Computed values

TiTc2Si (221) (space group Fm-3m); r²SCAN; work function 4.26 eV
CuGeAsSe (space group R3m); r2SCAN, for the best-conducting or the mean polarisation (remark: above a zero of ε1 at 0.49 eV that is too damped to count); Epl of the lowest plasmon mode (best-conducting or average polarization) 17.42 eV
BaLa2Hf(BO3)4 (01-1) (space group P-1); r²SCAN; specific surface energy 0.64 J/m2
delafossite AuAlO2 (space group R-3m), temperature: 300; r²SCAN; c-axis κ_lat at 300 K from first-principles Boltzmann transport (r²SCAN) 35.34 W/m-K
MgIn4N5 (space group I-4); r2SCAN+rVV10; net magnetization 0.00 μB/atom
Na2TiF6 (11-20) (space group R3); r²SCAN; specific surface energy 0.31 J/m2
Al2TeO6 (space group P4_2/mnm), temperature: 300, grain: 20; r²SCAN; lattice contribution to the thermal conductivity at 300 K, maximized over direction (Boltzmann equation, r2SCAN functional) 35.70 W/m-K; direction-averaged phonon thermal conductivity of the isotopically pure crystal at 300 K from the Boltzmann transport equation with r2SCAN 33.75 W/m-K; relative weight of four-phonon processes in the scattering of heat-conducting phonons at 300 K (r2SCAN Boltzmann transport) 1.7 %; κ-weighted median phonon MFP (r2SCAN, BTE, 300 K) 96.8 nm; κL along a at 300 K (BTE, r2SCAN) 31.06 W/m-K; phonon thermal conductivity along b at 300 K from r²SCAN Boltzmann transport calculations 31.06 W/m-K
FeGa2N3 (space group Cmc2_1); r²SCAN; E_form -0.45 eV per atom
Na3Sc2V3O12 (space group Ia-3d); r²SCAN; net magnetization 0.00 μB/atom
Mn6Al9Si (space group P4/mmm); r²SCAN; E_form -0.24 eV per atom
Pt5AsSe3 (space group Pc); r²SCAN; E_form -0.38 eV per atom
InSn (212) (space group P4/mmm); r2SCAN+rVV10; specific surface energy 0.37 J/m2
ordered BaIn2As0.25P1.75 (space group P3m1); G0W0 with spin-orbit coupling; theoretical bandgap energy 0.73 eV
WO3 (space group Cc); r2SCAN+U; volume 16.9 Å³/atom; vs experiment: WO3 (P21/c): volume = 13.24 Å³/atom (diffraction)
Sc5MgB4N4 (space group R-3m); r²SCAN; E_form -1.41 eV per atom
Ti3Cr4C7 (10-14) (space group R-3m), no spin; PBEsol; specific surface energy 2.90 J/m2
CuPt-ordered In0.5Ga0.5P (space group R3m); AMSET without the carriers' screening of phonons (r2SCAN's bands fitted to HSE06's, with spin-orbit coupling); AMSET-calculated electron mobility μe at 300 K 1945 cm2/V·s; maximum n-type power factor at 300 K (AMSET) 6.5 μW/(cm K²); Seebeck coefficient calculated with AMSET at 300 K and an electron concentration of 10¹⁹ cm⁻³ -86 uV/K; peak n-type ZT at 300 K with an assumed lattice thermal conductivity 0.17; AMSET-calculated n-type mobility at 300 K along the axis with the second-highest mobility 2283 cm2/V·s; polar optical phonon scattering rate of electrons in the pure crystal at 300 K 6.5 per ps; vs experiment: In0.5Ga0.5P (alloy, F-43m): electron mobility = 3000 cm²/(V s) (2e+15 carriers per cm³, 300 K, undoped, n-type)
MgBeTe2 (space group I-42d); Slack's formula on r2SCAN+rVV10's elastic constants; lattice thermal conductivity at 300 K from the Slack model 2.9 W/m-K
ReRu3Si4 (space group Im-3m); r²SCAN; ρ 9.99 g/cm³; ΔE vs. competing phases 53 meV per atom; cohesion energy 6.17 eV per atom; density of states at the Fermi level 0.35 per eV per atom
MgAgSb (space group I-4c2), temperature: 300; Boltzmann equation in the hybrid HSE06; average frequency-normalised phonon broadening at 300 K at the HSE06 level 6.9 %; relative coherence contribution to the lattice thermal conductivity at 300 K (HSE06) 42 %
NaScTi15O32 (space group Pmm2), gap: HSE06, wavelength: 589, thickness: 500; r2SCAN with independent particles and HSE06's gap, at long wavelengths; independent-particle refractive index in the long-wavelength limit 1.97; IPA birefringence Δn(0) in the static limit 0.367
Ti2NbB6 (space group P6/mmm); r²SCAN; net magnetization 0.00 μB/atom
MnSiP5 (space group Cm); PBEsol; volume 14.8 Å³/atom
Mn13Co10B6 (space group Fm-3m); r²SCAN; G 99 GPa; modulus of elasticity in tension 242 GPa
FeCoSi2 (space group R3), (01-15) surface; r²SCAN; specific surface energy 2.37 J/m2
NaAgIn2Se2S2 (space group R-3m); r²SCAN; G 21 GPa; modulus of elasticity in tension 56 GPa
Hf3TaN2 (space group P-3m1); r²SCAN; volume 14.8 Å³/atom
Ba4Bi3TeO12 (space group R-3); r2SCAN+rVV10; optical transmission window width above the lowest-energy plasmon 0.29 eV; width of the photon-energy range with indefinite permittivity 0.28 eV; C* value in CIELAB colour space 9; CIELAB L* 48; colour coordinate a* -2; CIE b* -8
Na2PdC2 (space group P-3m1); r²SCAN; G 21 GPa; modulus of elasticity in tension 56 GPa
ScInMoO6 (space group Pnc2); HSE06; theoretical bandgap energy 3.24 eV
ErCuO2 (space group P2/c); r2SCAN+U (remark: 4f moments left out); net magnetization 0.00 μB/atom
CaAlBS4 (space group Ama2); HSE06; theoretical bandgap energy 4.07 eV